SevenNet-l3i5 (machine-learned potential) run on Mg3SSe2 in Immm finished: mean atomic volume = 19.9 A^3/atom
BEEF-vdW run on CuBiS2 in I-42d finished: mean atomic volume = 25.4 A^3/atom [observed: CuBiS2 (Pnma): volume 21.81 Å³/atom (diffraction)]
r²SCAN run on Cu2GaAlTe2Se2 in C2 finished: mean atomic volume = 24.5 A^3/atom
PBE+U run on Cs2Ag3FeO4 in Ibam finished: mean atomic volume = 20.4 A^3/atom